We ran DFT (PBEsol) on hafnium niobium oxide (HfNbO4) [P21/c, monoclinic] and found that its density is 7.719 g/cm³, its mean distance to the nearest neighbour is 2.038 Å, its lattice constant a is 5.711 Å, its lattice constant b is 4.797 Å, its lattice constant c is 5.771 Å and its β of the conventional cell is 114.1 °.

We ran DFT (PBEsol) on C4GeSi3 [R3m, rhombohedral] and found that its lattice constant a is 2.935 Å, its lattice constant c is 35.10 Å, its density is 3.899 g/cm³, its mean distance to the nearest neighbour is 1.833 Å, its shortest distance from C to its first shell of neighbours is 1.763 Å and its longest distance from C to its first shell of neighbours is 1.987 Å.

When gallium aluminum oxide (GaAl3O6) [R3, rhombohedral] (-2.4% biaxial strain in the (0001) plane) is calculated with DFT (r2SCAN) (remark: doubtful), the hole mass (harmonic mean over directions) is 1.907 m_e.

When Cd2ZnBr6 [P-3m1] is calculated with PET-OMAD-S+D3(BJ) (machine-learned potential), the shear modulus (Hill average) is 12.77 GPa, the Young's modulus (Hill average) is 33.07 GPa, the elastic constant C11 is 58.79 GPa, the elastic constant C12 is 24.63 GPa, the elastic constant C13 is 12.88 GPa and the elastic constant C33 is 35.70 GPa.

We ran rSCAN on gamma-TiAl [P4/mmm] and found that its volume is 16.0 Å³/atom.

When P2Pd3S8 [P-3m1, trigonal] (-1.5% biaxial strain in the (0001) plane, other dimensions held) is calculated with rev-vdW-DF2, the mean electron effective mass is 1.08 m_e.

We ran DFT (PBEsol) on intermetallic ScVPt2 [Amm2, orthorhombic] (on the lattice of ScTaPt2) and found that its mean distance to the nearest neighbour is 2.712 Å and its mean distance from the V site to its 9 nearest neighbours is 2.789 Å.

When a two-dimensional crystal of GeSe is calculated with HSEsol, the electron affinity is 4.15 eV.

As measured, BaSrTi2O6 (alloy, Pm-3m) has a smallest direct gap of 3.96 eV (film, optical transmittance). When BaSrTi2O6 [Fm-3m] (+1.5% biaxial strain in the (001) plane) is calculated with DFT (PBE), the computed smallest direct gap is 1.763 eV.

We ran DFT (PBE) on Al2Ga4P3Sb3 [P-4m2, tetragonal] (remark: doubtful: the gap is so narrow that the bands may be inverted) and found that its mean electron effective mass is 0.05 m_e.

When tantalum niobium oxide (TaNbO4) [Cmmm, orthorhombic] (at 5 GPa) is calculated with PET-OMat-S (machine-learned potential), the volume is 11.9 Å³/atom.

When MnTiN2 [P63/mmc] is calculated with SevenNet-l3i5 (machine-learned potential) (remark: not the ground state), the formation energy is -0.90 eV/atom.

We ran DFT (PBEsol) on intermetallic CoCuSn2 [P-3m1, trigonal] and found that its lattice constant a is 3.974 Å, its lattice constant c is 5.043 Å, its density is 8.666 g/cm³, its mean distance to the nearest neighbour is 2.545 Å, its shortest distance from Cu to its first shell of neighbours is 2.522 Å and its longest distance from Cu to its first shell of neighbours is 2.670 Å.

We ran DFT (LDA) on indium gallium aluminum phosphide (InGa2AlP4) [Pm, monoclinic] (remark: doubtful: it includes the strain energy of another functional's geometry) and found that its formation energy is -0.37 eV/atom.

When yttrium scandium gallium nitride (YSc2GaN4) [R-3m, rhombohedral] (R-3m order with 20% unlike pairs) is calculated with DFT (PBE), the mean electron effective mass is 0.34 m_e.

When Zr4S3Se5 [P3m1] is calculated with DFT (LDA), the volume is 22.2 Å³/atom.